PBEsol run on body-centered cubic molybdenum finished: mean atomic volume = 15.3 Å³ per atom; vs measured: volume 15.57 Å³/atom (diffraction)
SevenNet-l3i5 (machine-learned potential) run on NaNbOH3 (P-1) (remark: doubtful: it relaxed to a cell whose proportions differ from the given one's by over 8%) finished: softest optical mode frequency at q = 0 (negative if unstable) = -143.9 cm^-1
PBE run on scandium tantalate (ScTaO4) (P21/c, No. 14) finished: E_form = -3.19 eV/atom
PBE run on ZnGe2SnTe5 (P3m1, No. 156) (remark: doubtful: it includes the strain energy of another functional's geometry) finished: E_form = -0.12 eV/atom
PBEsol run on ordered Ge0.25Si0.75O2 (R3m, No. 160) finished: mean atomic volume = 18.0 Å³ per atom
LDA run on bismuth oxyiodide (BiOI), two-dimensional crystal, +2% uniaxial strain along the shortest lattice vector finished: valence band maximum below the vacuum level = 6.38 eV
MACE-MPA-0 (machine-learned potential) run on ordered In0.5Al0.5As0.5Sb0.5 (Pmm2, No. 25) finished: mean atomic volume = 29.4 Å³ per atom
PBE+D3(BJ) run on ordered Cd0.25Zn0.75O (Cm, No. 8) finished: mean atomic volume = 13.2 Å³ per atom
r²SCAN run on NbRuBa2O6 (P4/mmm, No. 123) finished: net magnetic moment μ = 0.12 μB/atom
LDA run on CuZr3 (Pm-3m, No. 221) finished: D(E) averaged from about 0.2 eV below to about 0.2 eV above EF = 1.252 states/eV per atom, avg. Fermi velocity vF = 2.904 10⁵ m/s
PBEsol run on ordered Si0.5Sn0.5 (P63mc, No. 186) finished: mean atomic volume = 26.9 Å³ per atom
PBEsol run on BiCuS2 (Amm2, No. 38) finished: E_form = -0.17 eV/atom; vs measured: BiCuS2 (Pnma): formation enthalpy -0.3581 eV/atom (298 K, EMF)
r²SCAN run on ordered Ni2Ge0.5Sn0.5 (P-6m2, No. 187), under an applied pressure of 2.5 GPa finished: D(E) averaged from about 0.2 eV below to about 0.2 eV above EF = 0.582 states/eV per atom
LDA run on BiSbSe2Te (R3m) finished: calculated energy gap = 0.21 eV; vs measured: BiSbSe2Te (tetradymite solid solution, R-3m): band gap 0.3 eV (77 K, scanning tunneling spectroscopy)
SevenNet-l3i5 (machine-learned potential) run on ordered In0.5Al1.5O3 (Cm, No. 8), (001) plane strained biaxially by -0.8% finished: E_strain = 0.556 meV atom⁻¹, mean in-plane stress (negative in compression) = -1.078 GPa
r²SCAN run on Re3B (Cmcm, No. 63), (001) plane strained biaxially by -2.25% finished: mean atomic volume = 12.1 Å³ per atom; vs measured: unstrained Re3B (Cmcm): volume 12.21 Å³/atom (diffraction)
PBE+D3(BJ) run on In3B5N8 (P3m1, No. 156) finished: mean atomic volume = 11.4 Å³ per atom
PBEsol run on SnWO5 (Pm) finished: mean atomic volume = 13.6 Å³ per atom
PET-OMAD-S (machine-learned potential) run on BeHg2Zn2Te5 (R3m) finished: mean atomic volume = 29.4 Å³ per atom
PBE run on ordered Ge0.75Si0.25 (P3m1, No. 156), -2.4% uniaxial strain parallel to [1-100] finished: mean atomic volume = 22.6 Å³ per atom
SevenNet-0 (machine-learned potential) run on RuTiSr3O7 (I4mm, No. 107) finished: mean atomic volume = 13.4 Å³ per atom
r²SCAN run on scandium chromite (ScCrO3) (R3c, No. 161), ferromagnetic finished: net magnetic moment μ = 0.60 μB/atom
PBEsol run on Rh2WTi (P4/mmm, No. 123) finished: E_form = -0.42 eV/atom
PBE run on ordered W0.5Mo0.5NBr (P-6m2, No. 187) finished: D(E) averaged from about 0.2 eV below to about 0.2 eV above EF = 0.703 states/eV per atom
PBE run on Al2Mg3N4 (C2/c, No. 15), -1.2% uniaxial strain parallel to [100] finished: calculated Eg^dir = 2.685 eV
PBE run on TaWCo6 (P4/mmm) finished: E_form = -0.15 eV/atom
SevenNet-l3i5 (machine-learned potential) run on SnCdF6 (R-3, No. 148) finished: mean atomic volume = 16.6 Å³ per atom; vs measured: volume 15.06 Å³/atom (diffraction)
PBE+D3(BJ) run on MnC2O6 (P21/c, No. 14), ferromagnetic (001) sheets with alternating magnetization finished: maximum site-projected spin moment = 2.882 Bohr magnetons, ΔE vs. FM start = -14.73 meV per Mn atom
LDA run on Ni9Sn2Sb (I4/mmm), +3% uniaxial strain along [100] (remark: doubtful: the average over energy may be far from the value at the Fermi level itself, and can even change the other way) finished: D(E) averaged from about 0.4 eV below to about 0.4 eV above EF = 0.904 states/eV per atom
HSE06 run on tetragonal potassium niobate, -0.75% uniaxial strain parallel to [110] finished: calculated Eg^dir = 3.819 eV
r²SCAN0 run on zinc fluoride (ZnF2) (P3121, No. 152) finished: calculated energy gap = 7.35 eV; vs measured: ZnF2 (P42/mnm): band gap 7.0 eV
PBE run on GeBiSbTe4 (C2/m) finished: mean atomic volume = 31.4 Å³ per atom